Simulation summary

HSE06 gives SnGe5Si4 (P1) an average volume per atom of 22.6 Å³/atom.

Experimentally, Zr3N4 (I-43d) has a volume of 10.94 Å³/atom (diffraction). r2SCAN predicts that Zr3N4 (Cmcm) has an average volume per atom of 12.3 Å³/atom.

In the lab, Ta2ZnO6 (Pbcn) shows a volume of 11.32 Å³/atom (diffraction). HSEsol predicts that Ta2ZnO6 (R3) has an average volume per atom of 11.9 Å³/atom.

r2SCAN predicts that Nb4Ba2KO12 (I4/mmm) has an average volume per atom of 13.7 Å³/atom.

r2SCAN predicts that AlCaGe (P-62m) has an average volume per atom of 22.8 Å³/atom.

r2SCAN+U gives VRhO4 (C2/m) an average volume per atom of 12.2 Å³/atom.

r2SCANh gives TiNdSbO6 (P312) an average volume per atom of 13.2 Å³/atom.

r2SCAN predicts that Zn2GeS4 (I-4) has an average volume per atom of 20.7 Å³/atom.